First-principles data

DFT (PBEsol) gives the potassium copper oxide K<sub>7</sub>CuO<sub>4</sub> [No. 44] a volume of 22.7 Å³ per atom. SevenNet-0 (machine-learned potential) gives the calcium copper fluoride CaCuF<sub>6</sub> [No. 12] a volume of 12.2 Å³ per atom. r²SCAN+D3(BJ) gives Ag15P4S16Cl3 [I-43d] (+1.5% biaxial strain in the (110) plane) (remark: doubtful: the cells may differ in a second way, such as a distortion that only some of them made, so their differences needn't come from the stated change) a volume of 21.2 Å³ per atom. As measured, unstrained Ag15P4S16Cl3 (I-43d) has a volume of 21.49 Å³/atom (diffraction). DFT (r2SCAN) predicts that Zr<sub>4</sub>C<sub>2</sub>NO [No. 2] has a volume of 12.6 Å³ per atom. DFT (PBEsol) predicts that Ir4HgAl3 [P4/mmm] has a volume of 14.3 Å³ per atom. MACE-MPA-0 (machine-learned potential) gives the tantalum iridium oxide TaIr<sub>3</sub>O<sub>8</sub> [No. 148] a volume of 10.4 Å³ per atom. PET-OMat-S (machine-learned potential) gives intermetallic MnCoZn<sub>2</sub> [No. 139] (9 GPa) a volume of 12.1 Å³ per atom. DFT (PBEsol) gives HgGaSbSe [No. 160] a volume of 28.7 Å³ per atom. DFT (r2SCAN) gives cubic Pb2CoWO6 a volume of 12.6 Å³ per atom. HSEsol gives GaAl<sub>4</sub>BAs<sub>6</sub> [No. 156] a volume of 20.9 Å³ per atom. DFT (PBEsol) predicts that the cesium scandium silver chloride Cs<sub>2</sub>ScAgCl<sub>6</sub> [No. 225] has a volume of 27.5 Å³ per atom. PET-OMat-S (machine-learned potential) gives PuGa3 [Pm-3m] a volume of 19.6 Å³ per atom. DFT (PBEsol) predicts that In2SnGeGa2Se6 [Amm2] (+2.25% biaxial strain in the (001) plane) has a volume of 23.6 Å³ per atom. vdW-DF-C09 predicts that Ba2Ge2AsP3 [C2] (-1.6% uniaxial strain along [001]) has a volume of 25.8 Å³ per atom. DFT (r2SCAN) gives the magnesium zirconium hafnium nitride Mg<sub>2</sub>ZrHfN<sub>4</sub> [No. 10] a volume of 11.3 Å³ per atom. rVV10 predicts that GaNF [No. 12] has a volume of 18.9 Å³ per atom. rev-vdW-DF2 predicts that Ga4N2PAs [Pmm2] has a volume of 20.3 Å³ per atom. DFT (PBEsol) gives GaBP<sub>2</sub> [No. 115] a volume of 15.5 Å³ per atom. DFT (PBEsol) predicts that Sn6GeSi3 [R3m] (+3% biaxial strain in the (0001) plane) has a volume of 30.0 Å³ per atom. hybrid DFT (HSE06) gives intermetallic RhLi<sub>7</sub> [No. 225] a volume of 15.4 Å³ per atom. DFT-LDA predicts that Si7C6Ge [R3m] (at 1 GPa) has a volume of 11.5 Å³ per atom. MACE-MPA-0 (machine-learned potential) predicts that CsMnFeCl6 [P312] (remark: not the ground state) has a volume of 32.7 Å³ per atom. DFT (r2SCAN) predicts that the calcium vanadium sulfide CaVS<sub>3</sub> [No. 62] has a volume of 19.0 Å³ per atom. PET-OMat-S (machine-learned potential) gives Y5LiIn4 [P4/mmm] a volume of 26.3 Å³ per atom. DFT (PBEsol) gives Ba2DyBiO6 [Fm-3m] (at 8 GPa) a volume of 15.0 Å³ per atom. As measured, Ba2DyBiO6 (Fm-3m) at ambient pressure has a volume of 15.81 Å³/atom (diffraction). DFT (PBEsol) gives Fe10Si [C2/m] (spins alternating (010) planes) (remark: doubtful: the cells may differ in a second way, such as a distortion that only some of them made, so their differences needn't come from the stated change) a volume of 10.2 Å³ per atom. DFT (r2SCAN) gives Cs2TlBiCl6 [Fm-3m] a volume of 37.2 Å³ per atom. PET-OMat-S+D3(BJ) (machine-learned potential) gives C<sub>16</sub>H<sub>10</sub>HgN<sub>4</sub>O<sub>2</sub> [No. 2] a volume of 10.2 Å³ per atom. In the lab, it shows a volume of 10.44 Å³/atom (85 K, diffraction). DFT (r2SCAN) predicts that TaNi2P2 [P-3m1] has a volume of 13.4 Å³ per atom. SevenNet-l3i5 (machine-learned potential) predicts that the silver nickel platinum selenide Ag<sub>4</sub>NiPtSe<sub>4</sub> [No. 8] has a volume of 21.5 Å³ per atom. hybrid DFT (HSE06) gives B<sub>6</sub>PBi<sub>3</sub>Sb<sub>2</sub> [No. 156] (under uniaxial strain of +0.8% in the [1-100] direction) a volume of 18.0 Å³ per atom. mBEEF gives Mg<sub>3</sub>HgTeSe<sub>3</sub> [No. 44] a volume of 28.6 Å³ per atom.